First-principles data

With r²SCAN+rVV10, we obtain for Sn2Ir3Th (P6/mmm, #191) a calculated band gap of 0.00 eV.
Calculations on Os2B3 (P6_3/mmc, #194) with r2SCAN yield a volume of 9.6 Å³ per atom.
With r2SCAN, we obtain for TiGeSe (P4/nmm, #129) an energy of formation of -0.86 eV per atom.
Calculations on Be(211) (Im-3m, #229) with r2SCAN yield a surface energy of 1.55 J/m². When Be (hcp, P63/mmc) is measured, the mean surface energy is 1 J/m².
Calculations on Cu2O, doped with 10^17 cm⁻³ Li, grown at 600 °C with anion share 0.65 with r²SCAN yield an acceptor level of 0.145 eV.
With an estimate of Eu²⁺'s light (r²SCAN+U ΔSCF and a learned potential's force constants, scaled to measurement), we obtain for Ca2SiS4 (Pnma, #62) (site: Ca2) an estimated energy of Eu²⁺'s 5d-4f emission of 2.18 eV.
Calculations on Pt2GdBa (Pmn2_1, #31) with r2SCAN yield a calculated band gap of 0.00 eV.
Calculations on YTeF (P4/nmm, #129) with r2SCAN yield a volume of 23.1 Å³ per atom.
With r2SCAN, we obtain for SnSrN2 (R-3m, #166) a density of 6.74 g/cm³, an energy above competing phases of 81 meV/atom and a cohesive energy of 4.07 eV/atom.
Calculations on MoN2 (P6_3/mmc, #194) with r2SCAN yield a density of 7.27 g/cm³, an energy above competing phases of 32 meV/atom and a cohesive energy of 5.48 eV/atom.
With r2SCAN, we obtain for CuYCaI6 (P312, #149) an electronic permittivity by r2SCAN of 4.40.
Calculations on Bi2Ca3Cl12 (P312, #149) with r²SCAN+rVV10 yield a net moment of 0.00 μB per atom.
Calculations on InSn2TaO8 (C2/m) with r2SCAN yield an energy of formation of -2.22 eV per atom.
Calculations on TaScN2(0001) (P6_3/mmc, #194) with PBE yield a surface energy of 2.82 J/m².
With r²SCAN+rVV10, we obtain for Ba3NiCu (P-6m2) a density of 4.59 g/cm³ and a cohesive energy of 3.11 eV/atom.
Calculations on ZrO2: monoclinic ZrO2 with 2 N and 3 H added, in charge state +1, structure b1c75f with PBEsol yield an energy from the start of -1.07 eV.